Computed values

DFT (r2SCAN) run on ordered HgS0.25Te0.75 [I-42m], P(S) center, 1/4 substitution finished: lattice constant a = 6.381 Å, lattice constant c = 12.90 Å, mean distance from the doped site to its 4 nearest neighbours = 2.473 Å, change in volume per atom = -0.586 %
DFT (r2SCAN) run on zinc titanium oxide (Zn2TiO4) [P4322], Bi(Ti) center, 1/4 substitution finished: lattice constant a = 6.092 Å, lattice constant c = 8.530 Å, mean distance from the doped site to its 6 nearest neighbours = 2.208 Å, change in volume per atom = 4.313 %
PBE+D3 run on Mg-Pb compound MgPb2 [P-6m2], (11-20) face, 3.5 Å thick layer (remark: doubtful) finished: density of states within about 0.2 eV of the Fermi level = 0.434 states/eV per atom
PET-MAD-S 1.6+D3(BJ) (machine-learned potential) run on CuPt-ordered InGaSb2 [R3m] finished: formation energy = -0.2 eV/atom
DFT-PBEsol run on In8PAs7 [I-42m], neutral P-on-As antisite (site 2 of 3), 32-atom cell, from the pure elements finished: formation energy = 0.0 eV
r2SCAN+rVV10 run on 1T-SnSSe, ultrathin sheet, 2-layer-thick film (remark: doubtful) finished: ionization energy = 6.7 eV
DFT-PBE run on CSi3 [R3m], (11-20) face, 6.8 Å thick layer finished: density of states within about 0.2 eV of the Fermi level = 0.263 states/eV per atom
RPBE run on ordered Mg0.25Zn0.75S [P3m1] (remark: doubtful: it includes the strain energy of another functional's geometry) finished: formation energy = -0.8 eV/atom
DFT-PBE run on barium gallium arsenide (BaGa2As2) [P21/c], (010) face, 20.2 Å thick layer finished: mean distance to the nearest neighbour = 2.660 Å, distance between the film's outermost nuclei = 18.77 Å, shortest distance between two atoms = 2.321 Å
DFT-PBEsol run on InAlPAs [R3m], (11-20) face, 16.3 Å thick layer finished: theoretical smallest direct gap = 1.121 eV
r2SCAN+D3(BJ) run on B2SbAs [P-4m2] finished: shear modulus (Hill average) = 110.3 GPa, Young's modulus (Hill average) = 254.7 GPa, energy of mixing from BSb and BAs in the F-43m structure = 70.16 meV/atom, Poisson's ratio (Hill average) = 0.154, longitudinal speed of sound in a polycrystal = 6.833 km/s, transverse speed of sound in a polycrystal = 4.368 km/s
PET-OMat-S (machine-learned potential) run on W2Mo2Te7Se, sheet finished: energy of mixing from WMoTe4 and WMoSe4 as such sheets = -8.060 meV/atom
DFT (LDA) run on antiperovskite Sc3InN, Pb(In) center, dopant: Pb, 12.5% finished: density of states within about 0.4 eV of the Fermi level = 0.487 states/eV per atom
DFT (r2SCAN) run on TiIrSi2 [Pmn21], (100) surface, 5.9 Å film finished: work function = 4.7 eV
DFT-PBEsol run on Pd2Au3CuSbSi3 [Pm] finished: volume = 17 Å³/atom
DFT-PBEsol run on barium strontium cobalt oxide (Ba3SrCo4O12) [Pm] finished: density of states within about 0.4 eV of the Fermi level = 0.440 states/eV per atom, spin polarisation near the Fermi level = -74.03 %, largest spin moment on one atom = 0.770 μB
DFT (LDA) run on magnesium hafnium zirconium oxide (Mg2HfZrO6) [R3] finished: formation energy = -3.6 eV/atom
RPBE run on rock-salt TaC [Fm-3m], (110) face, 7.9 Å thick layer (remark: doubtful: it includes the strain energy of another functional's geometry) finished: surface energy = 3.0 J/m2; vs experimental value: TaC (phase not stated): mean surface energy = 1.29 J/m² (1373 K)
HSE06@PBE run on cubic Rb2TeBr6, potassium on the rubidium site, substituted fraction x = 1/8 finished: theoretical widest gap near the Fermi level = 2.654 eV, theoretical gap between filled and empty levels = 2.654 eV; vs experimental value: undoped Rb2TeBr6 (Fm-3m): optical gap = 2.07 eV (powder, UV-visible absorption edge)
DFT-PBE run on face-centered cubic Pt, (110) face, 7.0 Å thick layer finished: mean distance to the nearest neighbour = 2.672 Å, distance between the film's outermost nuclei = 5.318 Å, shortest distance between two atoms = 2.659 Å
MACE-MPA-0+D3(BJ) (machine-learned potential) run on InGa2Al3As4P2 [P1] finished: bulk modulus = 83 GPa
PET-OMat-S (machine-learned potential) run on Cu3TaSeS3 [R3m] finished: volume = 22 Å³/atom
DFT-PBEsol run on alpha-PbO2-type SnO2 [Pbcn], (100) face, 9.6 Å thick layer finished: ionization energy = 7.8 eV; vs experimental value: SnO2 (P42/mnm): ionisation energy = 7.9 eV (valence band maximum relative to vacuum)
PET-OMat-S (machine-learned potential) run on zirconium molybdenum nitride (ZrMoN2) [P3m1], V(Mo)× center, -0.5% biaxial strain in the (0001) plane of the ordered structure, 36-atom supercell, referenced to the pure elements finished: formation energy = -0.2 eV